Task: estimate the GGA-PBEsol result for GaAlB2N4 (Cm) (+1.5% uniaxial strain along [001]) (remark: without LO-TO splitting).
Answer: highest zone-center phonon frequency 998 cm⁻¹

Task: estimate the MACE-MPA-0 (machine-learned potential) result for hexagonal LuSi2 (remark: without LO-TO splitting).
Answer: highest zone-center phonon frequency 433 cm⁻¹

Task: estimate the LDA result for ordered Cd0.5Zn0.5O (P3m1) (under biaxial strain of +0.75% in the (0001) plane) (remark: without LO-TO splitting).
Answer: highest zone-center phonon frequency 573 cm⁻¹

Task: estimate the GGA-PBEsol result for tausonite (SrTiO3) (under uniaxial strain of -3% in the [001] direction) (remark: without LO-TO splitting).
Answer: highest zone-center phonon frequency 603 cm⁻¹
Experimentally, unstrained SrTiO3 (cubic perovskite, Pm-3m) has a highest zone-centre phonon of 546.1 cm⁻¹ (single crystal, 300 K, FTIR reflectivity).

Q: What does GGA-PBE give for niccolite (NiAs) (under biaxial strain of -1.6% in the (0001) plane) (remark: without LO-TO splitting)?
A: The highest zone-center phonon frequency is 258 cm⁻¹.

Q: What does GGA-PBEsol give for cubic AlP (cell parameters taken from GaP) (remark: without LO-TO splitting)?
A: The highest zone-center phonon frequency is 444 cm⁻¹.
In experiments on unstrained AlP (zincblende, F-43m), the zone-centre TO phonon is 439.4 cm⁻¹ (single crystal).

Q: What does MACE-MPA-0 (machine-learned potential) give for CuHP2O6 (R32) (remark: without LO-TO splitting)?
A: The highest zone-center phonon frequency is 1222 cm⁻¹.

Task: estimate the SevenNet-l3i5 (machine-learned potential) result for Cs2HfCl3I3 (R3m) (remark: without LO-TO splitting).
Answer: highest zone-center phonon frequency 296 cm⁻¹

Task: estimate the PET-OMat-S (machine-learned potential) result for Sn2CGe (P-4m2) (at 6 GPa) (remark: without LO-TO splitting).
Answer: highest zone-center phonon frequency 478 cm⁻¹

Task: estimate the GGA-PBE result for YGaN2 (P4/mmm) (remark: without LO-TO splitting).
Answer: highest zone-center phonon frequency 528 cm⁻¹

Q: What does r²SCAN give for GeSi2 (P-3m1) (under biaxial strain of +2% in the (0001) plane) (remark: without LO-TO splitting)?
A: The highest zone-center phonon frequency is 492 cm⁻¹.

Task: estimate the PET-OMAD-S (machine-learned potential) result for CsKBrI (P4mm) (remark: without LO-TO splitting).
Answer: highest zone-center phonon frequency 90 cm⁻¹

Task: estimate the GGA-PBE result for In2GaAs3 (Imm2) (remark: without LO-TO splitting).
Answer: highest zone-center phonon frequency 235 cm⁻¹

Task: estimate the PBE+D3(BJ) result for BiTeCl (P6_3mc) (under biaxial strain of +4.5% in the (0001) plane) (remark: without LO-TO splitting).
Answer: highest zone-center phonon frequency 178 cm⁻¹

Task: estimate the MEAM (force field) result for Pd3Ni5 (P2/m) (remark: without LO-TO splitting).
Answer: highest zone-center phonon frequency 268 cm⁻¹

Q: What does GGA-PBEsol give for a two-dimensional crystal of SnBrI (remark: without LO-TO splitting)?
A: The highest zone-center phonon frequency is 158 cm⁻¹.